Bulk modulus: theory against experiment

LiAg3Rh2O6 (C2/m)
- calculated, MACE-MPA-0 (machine-learned potential): 91.84 GPa
- measured: 106 GPa (293 K, synchrotron powder XRD in a diamond anvil cell)

zinc-blende CdTe (F-43m)
- calculated, PBE0: 39.4 GPa
- calculated, HSE06: 39 GPa
- calculated, r²SCAN: 40.33 GPa
- calculated, PBEsol: 41.51 GPa
- calculated, LDA: 46.23 GPa
- measured: 42.1 GPa
- measured: 44.5 GPa (zincblende)

CsCl-type PbTe
- calculated, r2SCAN+rVV10: 46.5 GPa
- measured: 38.1 GPa (8-coordinate, high-pressure phase)

ZrMn2 (P63/mmc)
- calculated, r²SCAN: 85 GPa
- measured: 150 GPa (powder, high-pressure X-ray diffraction)

LiBH4 (Pnma)
- calculated, r²SCAN: 15 GPa
- measured: 14.5 GPa

wolframite InTaO4
- calculated, r²SCAN: 190 GPa
- calculated, r2SCAN+rVV10: 193 GPa
- calculated, HSE06: 192 GPa
- calculated, LDA: 193 GPa
- calculated, PBE0: 193 GPa
- measured: 179 GPa (powder, X-ray diffraction under pressure)

SmVO4 (I41/amd)
- calculated, r²SCAN: 134 GPa
- calculated, PBE: 119 GPa
- measured: 129 GPa (powder, high-pressure X-ray diffraction in methanol-ethanol-water)

β-Ge3N4 (P63/m)
- calculated, HSE06: 203 GPa
- calculated, PET-MAD-S 1.6 (machine-learned potential): 190.9 GPa
- calculated, r²SCAN: 199 GPa
- calculated, PBEsol: 187 GPa
- calculated, PBE: 174.3 GPa
- measured: 218 GPa (β)

monoclinic Sm2O3
- calculated, r²SCAN: 143 GPa
- measured: 153 GPa (powder, pressure-volume equation of state)

NaCl-type CeN
- calculated, r²SCAN: 123 GPa
- calculated, LDA: 178 GPa
- calculated, PBE: 142 GPa
- calculated, the RPA on the bulk modulus (on r2SCAN's orbitals): 173 GPa
- measured: 135.2 GPa (powder, angle-dispersive synchrotron XRD in diamond anvil cell)
- measured: 156 GPa (with its pressure derivative fixed at 4, at room temperature, by x-ray diffraction under pressure, on a powder)
- measured: 153 GPa (X-ray diffraction under pressure)

hexagonal GeO2
- calculated, r²SCAN: 41 GPa
- calculated, PBEsol: 37.69 GPa
- calculated, LDA: 41 GPa
- calculated, PET-OMat-S (machine-learned potential): 37.93 GPa
- calculated, PBE: 37.89 GPa
- measured: 39.1 GPa (quartz structure, isothermal, neutron diffraction compression)
- measured: 34.3 GPa (quartz structure, isothermal, no pressure derivative given, static compression)
- measured: 39.2 GPa (single crystal, high-pressure single-crystal X-ray diffraction)

tetragonal Mo5Si3
- calculated, the RPA on the bulk modulus (on r2SCAN's orbitals): 245 GPa
- calculated, r²SCAN: 256 GPa
- calculated, r2SCAN+rVV10: 261 GPa
- calculated, PBEsol: 249 GPa
- measured: 242 GPa (single crystal, average of single-crystal elastic constants)

FeSiO3 (Pbca)
- calculated, PBE0: 76 GPa
- calculated, HSE06: 75.3 GPa
- calculated, r²SCAN: 87.3 GPa
- calculated, r2SCAN0: 97.4 GPa
- calculated, PBE0, Reuss's bound, as under hydrostatic pressure: 73.5 GPa
- measured: 101 GPa (ferrosilite, 298 K, adiabatic, Voigt-Reuss-Hill average)
- measured: 100 GPa (orthoferrosilite)

Mg2C3 (C2/m)
- calculated, PBEsol: 115 GPa
- calculated, r²SCAN: 117 GPa
- measured: 103 GPa (β, monoclinic)

double hexagonal close-packed Nd
- calculated, r²SCAN: 33 GPa
- measured: 31.8 GPa (α, 298 K)

orthorhombic MnP
- calculated, r²SCAN: 106 GPa
- measured: 116 GPa (MnP-type orthorhombic, high-pressure diffraction)